First-principles data

Formula; Symmetry; Case; Functional; Remark; Result; expt.
BiAgF₄; I4₁/amd; (001)-plane biaxial strain: +0.8%; r2SCAN; -; "ΔE vs. the undeformed cell 0.708 meV per atom; mean in-plane normal stress in the tension-positive convention 0.933 GPa"; -
BiN₂F₅; Immm; -; rVV10; -; lowest zone-centre optic mode frequency (negative when imaginary) 39.02 cm-1; -
Ti3C2; R3m; -; PBEsol; -; calculated band gap 0.00 eV; -
MgOF; C2/m; -; RPA@r²SCAN; -; formation energy per atom -2.79 eV per atom; -
Zr2Ti2PbP; I4mm; -; MACE-MPA-0 (machine-learned potential); -; volume per atom 19.1 Å³ per atom; -
orthorhombic BeSiN2; Pna21; -; HSE06; -; volume per atom 8.3 Å³ per atom; volume 8.36 Å³/atom (diffraction)
PbSn₃S₈; P422; -; PBEsol; -; calculated band gap 0.00 eV; -
ZrHfSe₂Te₂; Cm; (100)-plane biaxial strain: -1.5%; optB88-vdW; -; electronic density of states near the Fermi level (within about 0.2 eV) 0.209 states/eV per atom; -
Ir₃Pd₃GeSi₂; P6̄; -; PBEsol; -; formation energy per atom -0.48 eV per atom; -
NbW2Mo9; Immm; -; PBEsol; -; electronic density of states near the Fermi level (within about 0.4 eV) 0.581 states/eV per atom; -
NbTi₂Si₂; P4/mbm; uniaxial ε_[110] = +3%, ε_⊥ = 0; r2SCAN; without LO-TO splitting; highest-frequency Γ mode without LO–TO splitting 455 cm-1; -
Au₃AgPd₄Sc₄; Imm2; -; r2SCAN; -; formation energy per atom -0.82 eV per atom; -
KCs₂Br₃; P3̄m1; -; r2SCAN; -; calculated smallest valence-to-conduction band gap at the same k-point 4.861 eV; -
Cu2AgZn; P4/mmm; -; BLYP; -; formation energy per atom 0.00 eV per atom; -
ZnCuY₂; P4/mmm; -; optB86b-vdW; -; formation energy per atom -0.32 eV per atom; -
Cd₄RbP₂As; R3̄m; (0001)-plane biaxial strain: +1%; r2SCAN; -; strain along the (0001) plane normal -0.728 %; -
Zn₄MgSe₃Te₂; R3m; (0001)-plane biaxial strain: +1%; r²SCAN+rVV10; -; "ΔE vs. the undeformed cell 1.714 meV per atom; mean in-plane normal stress in the tension-positive convention 1.056 GPa"; -
Y3Au2Ga; P4/mmm; -; PBEsol; -; formation energy per atom -0.79 eV per atom; -
magnesium monosulfide; Pmmn; -; PBEsol; -; θ_D from elastic constants 311.6 K; -
TlAgI₂; I4/mcm; at a pressure of 3 GPa; optPBE-vdW; -; volume per atom 31.6 Å³ per atom; TlAgI2 (I4/mcm) at ambient pressure: volume 33.30 Å³/atom (diffraction)
Al₂B₂P₃As; P3m1; -; r2SCAN; without LO-TO splitting; highest-frequency Γ mode without LO–TO splitting 730 cm-1; -
BaAs₂Sb; C2/m; -; r2SCAN; -; volume per atom 31.1 Å³ per atom; -
BiCu₄; I4/m; -; HSE06; -; volume per atom 15.3 Å³ per atom; -
FeNi3Al4; P4/mmm; -; PET-OMAD-S (machine-learned potential); -; volume per atom 11.6 Å³ per atom; -